At the PBEsol level, a Mo-for-Fe substitution (Mo_Fe) in awaruite (Ni3Fe) (Mo doping level: 11.1%) shows an a of 3.502 Å, a ⟨d_NN⟩ (dopant site, 12-fold coordination) of 2.497 Å and a relative change in volume per atom of 1.169 %.

According to r²SCAN, triclinic In2Ga5P2As5 in P1, triclinic has an a of 4.048 Å, a lattice parameter b of 7.015 Å and a unit cell dimension c of 12.17 Å.

According to r²SCAN, a Pd-for-Ir substitution (Pd_Ir) (next to 6 Ga and 7 Ir) in monoclinic Ir2Ga in P2/m, monoclinic (1 out of 16) has an a of 4.632 Å, a lattice parameter b of 2.803 Å, a unit cell dimension c of 6.573 Å, a ⟨d_NN⟩ (dopant site, 13-fold coordination) of 2.780 Å and a relative change in volume per atom of 0.189 %.

At the r²SCAN level, Bi substituting for Si (site 8 of 8) in Si4CGe3 in Pmm2 (12.5% Bi) shows an a of 3.626 Å, a lattice parameter b of 3.825 Å, a unit cell dimension c of 22.90 Å, a ⟨d_NN⟩ (dopant site, 2-fold coordination) of 2.419 Å and a relative change in volume per atom of 8.176 %.

Experimentally, PrTlMo2O8 (P4/nnc) has a = 6.317, c = 9.553 Å (single crystal, X-ray diffraction). According to PBEsol, tetragonal PrTlMo2O8 in P4/nnc, tetragonal has an a of 6.223 Å and a unit cell dimension c of 9.539 Å.

At the PBEsol level, tetragonal Fe3CoPtNi3 in P4mm, tetragonal shows an a of 3.543 Å and a unit cell dimension c of 7.255 Å.

At the r²SCAN level, TiTaSn4 in I4/mcm shows an a of 6.922 Å and a unit cell dimension c of 11.30 Å.

According to r²SCAN, a Cu-for-Ir substitution (Cu_Ir) (site 1 of 3) in orthorhombic La2ScIr4Sb3 in C222, orthorhombic (1 out of 12) has an a of 6.165 Å, a lattice parameter b of 6.219 Å, a unit cell dimension c of 11.26 Å, a ⟨d_NN⟩ (dopant site, 4-fold coordination) of 2.579 Å and a relative change in volume per atom of 0.316 %.